First-principles data

WC predicts that TiMoTe4 [P4/mmm] (+1.5% biaxial strain in the (001) plane) has a N(E) within ~0.2 eV of E_F of 1.067 states/eV per atom, a DOS spin polarization near E_F of 9.99 % and a maximum local spin moment of 1.333 μB.
DFT (PBEsol) gives InSc2YN4 [I4/mmm] an a of 4.641 Å, a c lattice constant of 9.213 Å, a ρ of 5.852 g/cm³, a ⟨d_NN⟩ of 2.303 Å, a minimum first-shell distance around Sc of 2.303 Å and a longest center-to-vertex distance in the Sc coordination polyhedron of 2.321 Å.
rev-vdW-DF2 gives ordered GeS0.75Se0.25Te [P3m1] (on the lattice of Sn4S3SeTe4) (remark: doubtful: a control may not isolate what it is meant to, or may not be quite as described) a N(E) within ~0.4 eV of E_F of 0.726 states/eV per atom.
PBE+D3(BJ) gives WMoS2Te2 [P-6m2] (+1.5% biaxial strain in the (0001) plane) an a of 3.366 Å, a c lattice constant of 12.79 Å, a ρ of 7.924 g/cm³, a ⟨d_NN⟩ of 2.580 Å, a minimum first-shell distance around W of 2.708 Å and a longest center-to-vertex distance in the W coordination polyhedron of 2.708 Å.
r2SCAN meta-GGA predicts that ZrSi3O8 [Fmm2] (+3% biaxial strain in the (100) plane) (remark: doubtful) has a m_h* (harmonic average over directions) of 1.786 m_e.
DFT (PBEsol) predicts that Ru3Hf3As2P [P-6] (+1.5% biaxial strain in the (11-20) plane) has a N(E) within ~0.2 eV of E_F of 0.551 states/eV per atom, an E(ε) − E(0) of 7.423 meV atom⁻¹ and a mean biaxial stress (tension positive) of 5.253 GPa.
PET-OMat-S (machine-learned potential) predicts that Zn3Se2 [P4mm] has a Voigt–Reuss–Hill shear modulus of 4.17 GPa, an isotropic Young's modulus in the Voigt–Reuss–Hill (VRH) scheme of 10.74 GPa, a Poisson's ratio from the Hill-averaged bulk and shear moduli of 0.286, an aggregate compressional wave velocity V_P of 1.924 km/s, an aggregate shear-wave velocity V_S of 1.053 km/s and a Debye temperature (elastic) of 111.0 K.
DFT (PBE) predicts that LaCuOSe [P4/nmm] (on the lattice of LaCuOTe) (remark: without LO-TO splitting) has a highest phonon wavenumber at q = 0 (without LO–TO splitting) of 392 1/cm.
GW (G0W0 from LDA) predicts that InP (-1% biaxial strain in the (001) plane) has a calculated band-gap energy of 1.02 eV. In the lab, unstrained InP (cubic (-43m), F-43m) shows a band gap of 1.35 eV.
DFT (PBEsol) predicts that ordered Ge0.5Si0.5O2 [P2_1] has an a of 4.999 Å, a lattice parameter b of 5.037 Å, a c lattice constant of 7.036 Å, a ρ of 3.087 g/cm³, a ⟨d_NN⟩ of 1.665 Å and an angle between the a and c axes of the conventional cell of 90.21 deg.
DFT (PBEsol) predicts that InNi2Sb [P2_1] (at 3 GPa) has an a of 4.874 Å, a lattice parameter b of 5.049 Å, a c lattice constant of 5.087 Å, a ρ of 9.432 g/cm³, a ⟨d_NN⟩ of 2.555 Å and a minimum first-shell distance around Sb of 2.516 Å.
DFT (PBE) gives L10 PtFe [P4/mmm] (+0.8% biaxial strain in the (001) plane) a total magnetic moment per atom of 1.66 μ_B/atom. When unstrained PtFe (P4/mmm) is measured, the net moment is 1.7 μB/atom.
GW (G0W0 from PBE) gives MgI2 [R-3m] a calculated min. direct gap of 5.320 eV.
DFT (PBEsol) predicts that a sheet of GaSbSeTe2 (remark: doubtful) has a conduction band minimum below the vacuum level of 4.58 eV.
DFT (PBEsol) gives ordered Mg0.5Zn0.5SiO3 [Cm] (+2% uniaxial strain along [010], other dimensions held) an electron effective mass of 0.38 m_e.
HSE06@PBE gives ordered ZnS0.75Se0.25 [P3m1] (+1.5% biaxial strain in the (11-20) plane, other dimensions held) a calculated band-gap energy of 2.52 eV.
DFT (PBEsol) predicts that Re3Nb [P4/mmm] has a formation energy per atom of 0.02 eV atom⁻¹.
DFT (PBE) gives BiLiO3 [R-3c] (remark: doubtful) a m_h* (harmonic average over directions) of 2.997 m_e.
DFT (PBEsol) predicts that PbCo [Pm-3m] has a total magnetic moment per atom of 0.48 μ_B/atom.
r2SCAN+rVV10 predicts that a sheet of Mn2AsPSe6 (on the lattice of Mn2AsPS6) (remark: doubtful: a control may not isolate what it is meant to, or may not be quite as described) has a workfunction of 4.85 eV.
DFT (PBEsol) predicts that Si3GeSn2 [Imm2] (+1.5% uniaxial strain along [010]) has a volume of 25.0 Å³ per atom.
r2SCAN meta-GGA gives FeMnSe2 [P-4m2] a total magnetic moment per atom of 1.00 μ_B/atom.
DFT (PBEsol) gives MnFeNi6 [Cmmm] a volume of 10.7 Å³ per atom.
MACE-MPA-0 (machine-learned potential) gives ordered Sn0.5Ge0.5S2 [Cmmm] (remark: without LO-TO splitting) a highest phonon wavenumber at q = 0 (without LO–TO splitting) of 318 1/cm.
DFT-LDA predicts that ScInCu2O4 [P-3m1] has a formation energy per atom of -1.96 eV atom⁻¹.
PBE0@PBE predicts that ordered Hg0.25Zn0.75Se0.5Te0.5 [Pmm2] (+0.5% uniaxial strain along [100]) has a calculated band-gap energy of 1.93 eV.
DFT (PBE) gives Rb [Im-3m] a volume of 91.2 Å³ per atom. In experiments on it, the volume is 88.56 Å³/atom (90 K, diffraction).
r2SCAN meta-GGA predicts that B2 MnPd (+3% biaxial strain in the (110) plane) has a total magnetic moment per atom of 0.00 μ_B/atom.
SCAN gives SnTiSr2O6 [P4/mmm] (remark: doubtful: it includes the strain energy of another functional's geometry) a formation energy per atom of -3.02 eV atom⁻¹.
DFT-LDA predicts that TiWCo6 [P4/mmm] has a N(E) within ~0.2 eV of E_F of 1.028 states/eV per atom.
vdW-DF-cx gives ordered NbAs0.5P0.5 [Imm2] (+4.5% shear strain between [010] and [100]) (remark: doubtful) a N(E) within ~0.2 eV of E_F of 0.180 states/eV per atom and a mean Fermi speed of 3.005 10⁵ m/s.
EAM (force field) predicts that B2 NiAl [Pm-3m] (+2% uniaxial strain along [111]) has a lowest optical phonon frequency at Γ (imaginary shown as negative) of 247.4 1/cm.